Simulation summary

According to PBEsol, Rb$_{3}$Na$_{6}$Sb$_{2}$AsO$_{12}$ (I222, no. 23) has a cell volume per atom of 16.6 Å³/atom. At the MEAM (force field) level, Fe$_{6}$MnCo$_{2}$ (R-3, no. 148) shows a cell volume per atom of 11.6 Å³/atom. At the HSE12+SOC level, PtNi$_{2}$B (Cmcm, no. 63) shows a cell volume per atom of 10.3 Å³/atom. At the HSE06 level, PbTi$_{2}$O$_{5}$ (Pmmn, no. 59) shows a cell volume per atom of 14.2 Å³/atom. At the r2SCAN+SOC level, Y3LuCu4C4 (I-42m) shows a cell volume per atom of 15.5 Å³/atom. At the PBEsol level, Pd6MnNiS8 (P2/m) shows a cell volume per atom of 16.6 Å³/atom. At the r²SCAN level, Cs$_{3}$BAs$_{2}$ (C2/c, no. 15) shows a cell volume per atom of 39.7 Å³/atom. At the MACE-MPA-0 (machine-learned potential) level, Ba3Pb5Si4O16 (Pm) shows a cell volume per atom of 16.9 Å³/atom. At the WC level, Al$_{4}$SnSiSe$_{2}$ (I-4, no. 82) shows a cell volume per atom of 25.4 Å³/atom. According to PET-MAD-S 1.6 (machine-learned potential), SrIrSi (P2$_{1}$3, no. 198) has a cell volume per atom of 22.6 Å³/atom. At the PBEsol level, BaHfSe3 (P-1) shows a cell volume per atom of 27.5 Å³/atom. According to r2SCAN+D3(BJ)-ATM+SOC, Ba$_{2}$AuP (Fm-3m, no. 225) has a cell volume per atom of 30.0 Å³/atom. At the PET-OMAD-S (machine-learned potential) level, Li$_{2}$SiSe$_{3}$ (Cmc2$_{1}$, no. 36) shows a cell volume per atom of 22.6 Å³/atom. According to r2SCAN+D3(BJ), Hf$_{3}$S$_{5}$Te (R3, no. 146) has a cell volume per atom of 24.2 Å³/atom. At the PET-OMat-S (machine-learned potential) level, MgBeHg$_{4}$S$_{6}$ (Cm, no. 8) shows a cell volume per atom of 23.6 Å³/atom. At the MACE-MPA-0 (machine-learned potential) level, CoPt$_{2}$Ni$_{4}$ (C2/m, no. 12) shows a cell volume per atom of 12.5 Å³/atom. According to r²SCAN, AuZn$_{2}$Ga (P4/mmm, no. 123) has a cell volume per atom of 15.9 Å³/atom. According to HSE06, CaBi$_{2}$O$_{4}$ (C2/m, no. 12) has a cell volume per atom of 17.5 Å³/atom. At the MACE-MPA-0+D3(BJ) (machine-learned potential) level, NaAlP2Se6 (C2) shows a cell volume per atom of 23.8 Å³/atom. At the HSE06 level, CsRbBr$_{2}$F$_{2}$ (I4mm, no. 107) shows a cell volume per atom of 29.9 Å³/atom. According to PET-OMat-S (machine-learned potential), Heusler Co$_{2}$MnGa (Fm-3m, no. 225) has a cell volume per atom of 11.5 Å³/atom. At the r2SCAN+D3(BJ) level, SiSbTe3 (R-3, no. 148) shows a cell volume per atom of 32.4 Å³/atom. At the MS1 level, KYTe$_{4}$ (P4/nbm, no. 125) shows a cell volume per atom of 34.9 Å³/atom. According to PBEsol, CdBiS$_{2}$Cl (C2/m, no. 12) has a cell volume per atom of 23.3 Å³/atom. Measurements on CdBiS2Cl (Pnma) find a volume of 23.76 Å³/atom (293 K, diffraction).